compound  symmetry  expt.  functional  remark  enthalpy of formation [eV/atom]
C14 HfMn2  -  formation enthalpy = -60.9 kJ/mol (powder, high-temperature direct synthesis calorimetry)  PBEsol  -  -0.2
Ce15B8N25  R-3c, No. 167  -  r²SCAN+D4  -  -1.7
K2WO4 (potassium orthotungstate)  C2/m, No. 12  formation enthalpy = -1582 kJ/mol (298.15 K, assessed thermochemical value)  LAK  -  -2.5
Na3WO4Cl  P4/nmm, No. 129  -  revTPSS  -  -2.1
double perovskite Ca2AlNbO6  -  -  r²SCAN+D3  -  -3.3
D022 VNi3  -  -  PBE+D3  -  -0.3
B2 YAg  -  formation enthalpy = -53.6 kJ/mol  BEEF-vdW, with its ensemble's spread  -  -0.3
demicheleite-(Br) (bismuth thiobromide)  -  formation enthalpy = -168.2 kJ/mol (powder, 298 K, decomposition pressure measurements)  revTPSS  -  -0.6
GdScS3  Pnma  -  B3LYP  -  -2.3
CeMoO4Cl  Pc, No. 7  -  BLYP  -  -2.6
BeI2 (beryllium diiodide)  I41/acd, No. 142  BeI2 (phase not stated): formation enthalpy = -192.46 kJ/mol, or -0.6649 eV/atom  revTPSS  it relaxed far from the starting structure  -0.6
cassiterite (tin(IV) oxide)  -  formation enthalpy = -138.8 kcal/mol (rutile)  vdW-DF3-opt2  -  -1.8